r2SCAN+D3(BJ)-ATM predicts that TaSe₂ (tantalum diselenide) (space group No. 160) (at 6 GPa) has a volume per atom of 20.1 A^3/atom. Experimentally, TaSe2 (P63/mmc) at ambient pressure has a volume of 21.58 Å³/atom (diffraction).
MACE-MPA-0 (machine-learned potential) predicts that BaTiO₃ (barium titanium oxide) (space group No. 87) has a volume per atom of 15.8 A^3/atom. As measured, BaTiO3 (R3m) has a volume of 12.85 Å³/atom (diffraction).
SevenNet-l3i5 (machine-learned potential) predicts that In₃AuPt₂Gd₃ (space group No. 189) has a volume per atom of 22.9 A^3/atom.
PBEsol predicts that β-Al2TiO5 (space group Cmcm) (+2.4% biaxial strain in the (001) plane) has a volume per atom of 10.5 A^3/atom.
WC gives YCoZn4 (space group F-43m) a volume per atom of 14.9 A^3/atom.
LDA gives SnAlRu₃Y (space group No. 187) a volume per atom of 17.6 A^3/atom.
HSE06 gives BiCuTe (space group No. 15) a volume per atom of 27.3 A^3/atom.
MACE-MPA-0 (machine-learned potential) gives PbHgTe₂ (space group No. 115) a volume per atom of 43.3 A^3/atom.
PBEsol predicts that AlNi₆Te₂ (space group No. 107) has a volume per atom of 14.0 A^3/atom.
PBEsol predicts that orthorhombic perovskite cadmium titanium oxide (space group No. 62) (uniaxially strained by +0.8% along [001]) has a volume per atom of 11.0 A^3/atom. Experimentally, unstrained CdTiO3 (Pna21) has a volume of 11.03 Å³/atom (diffraction).
MACE-MPA-0 (machine-learned potential) predicts that Cd₂Pd (space group No. 12) has a volume per atom of 18.8 A^3/atom.
PBEsol predicts that wurtzite-kesterite copper zinc silicon sulfide (under biaxial strain of -4.5% in the (001) plane) has a volume per atom of 16.8 A^3/atom. When unstrained Cu2ZnSiS4 (Pmn21) is measured, the volume is 18.26 Å³/atom (296 K, diffraction).
MACE-MPA-0 (machine-learned potential) gives Zr₃SrBaO₈ (space group No. 8) a volume per atom of 16.6 A^3/atom.
PBEsol gives BiY₂O₂ (space group No. 139) (at 5 GPa) a volume per atom of 18.5 A^3/atom.
PBEsol predicts that AuCa₂O₂I (space group No. 166) (under biaxial strain of +1.5% in the (101̄0) plane) has a volume per atom of 21.3 A^3/atom.
PBEsol predicts that half-Heusler IrZrAs has a volume per atom of 18.8 A^3/atom.